Computed values

[HSE06 hybrid DFT] CGaZr3 (Pm-3m) (remark: without LO-TO splitting): ω_max(Γ) = 613 cm^-1
[r2SCAN meta-GGA] HfOS (P4/nmm) (remark: without LO-TO splitting): ω_max(Γ) = 602 cm^-1
[HSE12+SOC] CdS4Zn3 (P-4m2) (remark: without LO-TO splitting): ω_max(Γ) = 332 cm^-1
[DFT (PBEsol)] Ca2PdSi (Amm2) (remark: without LO-TO splitting): ω_max(Γ) = 341 cm^-1
[r2SCAN meta-GGA] CsNa2Bi (Pmmn) (remark: without LO-TO splitting): ω_max(Γ) = 183 cm^-1
[MACE-MPA-0 (machine-learned potential)] AlPt2Sc3 (Immm) (remark: without LO-TO splitting): ω_max(Γ) = 342 cm^-1
[r2SCAN meta-GGA] w-BN (P63mc), under +1.5% shear between [11-20] and [1-100] (remark: without LO-TO splitting): ω_max(Γ) = 1146 cm^-1 [experiment: unstrained BN (hexagonal, P63/mmc): highest zone-centre phonon 1370 cm⁻¹ (Lorentz oscillator parameters from literature infrared data)]
[DFT (PBEsol)] BaPdZn3 (I4mm) (remark: without LO-TO splitting): ω_max(Γ) = 166 cm^-1
[DFT (PBEsol)] CaO6Sc2Sn (R3) (remark: without LO-TO splitting): ω_max(Γ) = 646 cm^-1
[DFT-LDA] PbCdSSe (P63mc), at 1 GPa (remark: without LO-TO splitting): ω_max(Γ) = 237 cm^-1
[optB88-vdW] fluorite-type PtSn2 (Fm-3m), +1% biaxial strain in the (111) plane (remark: without LO-TO splitting): ω_max(Γ) = 129 cm^-1
[PET-OMat-S (machine-learned potential)] Cu3GaZr2 (R-3m) (remark: without LO-TO splitting): ω_max(Γ) = 271 cm^-1
[DFT (PBEsol)] GeIn2MgO6 (R-3) (remark: without LO-TO splitting): ω_max(Γ) = 671 cm^-1
[r2SCAN meta-GGA] BaCaIn2N2 (Imma) (remark: without LO-TO splitting): ω_max(Γ) = 604 cm^-1
[MACE-MPA-0 (machine-learned potential)] GaMn6Si3Sn2 (Cmmm), P = 16 GPa (remark: doubtful: it relaxed to a cell whose proportions differ from the given one's by over 8%; without LO-TO splitting): ω_max(Γ) = 365 cm^-1
[r2SCAN meta-GGA] AlO3Y (Imma), under uniaxial strain of -3% in the [100] direction, other dimensions fixed (remark: without LO-TO splitting): ω_max(Γ) = 820 cm^-1